crystal	space group	system	method	remark	result	experiment
Sr<sub>6</sub>Rh<sub>2</sub>Ag	P-31m	palladium at the rhodium position (PdRh), dopant: Pd, 16.7%	r²SCAN	-	lattice constant a 7.480 Å; lattice constant c 7.272 Å; mean distance from the doped site to its 6 nearest neighbours 3.022 Å; change in volume per atom 0.648 %	-
Y<sub>2</sub>Fe<sub>3</sub>Al	R-3m	zirconium at the yttrium position (ZrY), substituted fraction x = 1/8	PBEsol	-	lattice constant a 5.104 Å; lattice constant c 12.56 Å; mean distance from the doped site to its 16 nearest neighbours 2.995 Å; change in volume per atom -1.413 %	-
Ni<sub>7</sub>Al	Fm-3m	-	r²SCAN	-	lattice constant a 7.006 Å	-
Li2NbF6	C2/m	-	r²SCAN	-	lattice constant a 4.901 Å; lattice constant b 8.466 Å; lattice constant c 4.595 Å; density 3.845 g/cm³; mean distance to the nearest neighbour 1.989 Å; mean distance from Nb to its 6 nearest neighbours 1.991 Å	-
NiZnAs	F-43m	-	r²SCAN	-	lattice constant a 5.616 Å	-
GeSi4O10	Cm	-	HSE06	-	lattice constant a 13.97 Å; lattice constant b 7.276 Å; lattice constant c 7.261 Å	-
Rb3NaBe2F8	P-3m1	Li substituting for Be, 25% Li	r²SCAN	-	lattice constant a 5.757 Å; lattice constant c 7.534 Å; mean distance from the doped site to its 4 nearest neighbours 1.812 Å; change in volume per atom 1.935 %	-
ordered Ge<sub>0.5</sub>Si<sub>0.5</sub>O<sub>2</sub>	Pmmm	-	r²SCAN	-	lattice constant a 2.770 Å; lattice constant b 6.079 Å; lattice constant c 6.095 Å	-
ordered ZnSe<sub>0.5</sub>Te<sub>0.5</sub>	Pmm2	arsenic at the tellurium position (AsTe) (site 2 of 2), dopant: As, 16.7%	r²SCAN	-	lattice constant a 4.082 Å; lattice constant b 12.45 Å; lattice constant c 5.891 Å; mean distance from the doped site to its 4 nearest neighbours 2.410 Å; change in volume per atom -2.310 %	-
AgCu<sub>4</sub>F<sub>8</sub>	C2/m	-	r²SCAN	-	lattice constant a 11.12 Å; lattice constant b 5.921 Å; lattice constant c 7.417 Å	-
ordered K<sub>0.5</sub>Na<sub>0.5</sub>InI<sub>2</sub>	P2/m	-	HSE06	-	lattice constant a 8.498 Å; lattice constant b 4.898 Å; lattice constant c 8.565 Å	-
UAsTe	P4/nmm	-	PBEsol	-	lattice constant a 4.071 Å; lattice constant c 8.657 Å	a = 4.167, c = 8.764 Å (diffraction)
double perovskite Ca<sub>2</sub>FeSbO<sub>6</sub>	-	manganese at the iron position (MnFe), substituted fraction x = 1/4	HSE06	not the ground state	lattice constant a 5.440 Å; lattice constant b 5.573 Å; lattice constant c 9.407 Å; mean distance from the doped site to its 6 nearest neighbours 2.018 Å; change in volume per atom -0.099 %	-
ordered Hg<sub>0.2</sub>Zn<sub>0.8</sub>S<sub>0.2</sub>Te<sub>0.8</sub>	Cm	-	r²SCAN	-	lattice constant a 7.443 Å; lattice constant b 21.34 Å; lattice constant c 4.304 Å	-
Ag<sub>5</sub>Cu<sub>3</sub>	Pmm2	-	r²SCAN	-	lattice constant a 2.843 Å; lattice constant b 5.763 Å; lattice constant c 7.400 Å	-
Al<sub>2</sub>BNAs<sub>2</sub>	Cm	-	HSE06	-	lattice constant a 11.48 Å; lattice constant b 3.475 Å; lattice constant c 4.979 Å; density 4.191 g/cm³; mean distance to the nearest neighbour 1.881 Å; mean distance from As to its nearest neighbour 2.143 Å	-